Computed values

| compound | space group | method | volume [Å³ per atom] | measured |
|---|---|---|---|---|
| BiSbSeTe2 | #160 | PET-MAD-S 1.6+D3(BJ) (machine-learned potential) | 31.7 | - |
| MgZn2Te3 | #156 | PBEsol | 29.7 | - |
| WMoS2Se2 | #8 | PET-OMat-S+D3(BJ) (machine-learned potential) | 18.7 | - |
| SrCaTi2O6 | #121 | PET-OMat-S (machine-learned potential) | 11.9 | - |
| Fe5Ni | #65 | PBE | 11.7 | - |
| Hg2GeO4 | #70 | PBE+D3(BJ) | 15.2 | volume 14.35 Å³/atom (diffraction) |
| WGeSi | #107 | PBEsol | 14.1 | - |
| aluminum nitride (AlN) | - | PET-OMAD-S (machine-learned potential) | 10.5 | volume 10.43 Å³/atom (diffraction) |
| TaSiC2 | #186 | PBEsol | 12.2 | - |
| skippenite (Bi2Se2Te) | #166 | PBE+D3(BJ) | 29.8 | volume 29.43 Å³/atom (diffraction) |
| Ni2CuIn | P-6m2 | PBEsol | 14.7 | - |
| SbPO4 | P21/m | MACE-MPA-0+D3(BJ) (machine-learned potential) | 14.1 | - |
| W2Mo | #12 | EAM (force field) | 15.9 | - |
| In4P2AsSb | #6 | PET-OMat-S+D3(BJ) (machine-learned potential) | 28.6 | - |
| Ta2ReRu | #225 | SevenNet-l3i5 (machine-learned potential) | 16.3 | - |
| Cd3Hg2S4Se | R3m | Stillinger-Weber (force field) | 25.5 | - |
| Ru2Al3 | #139 | PET-MAD-S 1.6 (machine-learned potential) | 13.6 | - |
| GeSi5 | #12 | PBEsol | 20.5 | - |
| fcc hafnium | - | PBEsol | 21.7 | Hf (P63/mmc): volume 22.35 Å³/atom (diffraction) |
| AgAl5 | #10 | PET-OMat-S (machine-learned potential) | 16.7 | - |
| γ-CuI | F-43m | LDA | 25.1 | volume 27.74 Å³/atom (diffraction) |
| SnSiO4 | C2 | PBE | 18.4 | - |
| Ge2SeTe | Cm | CHGNet 0.3.0 (machine-learned potential) | 26.1 | - |
| InGa3O6 | #146 | PBEsol+D3(BJ) | 10.4 | - |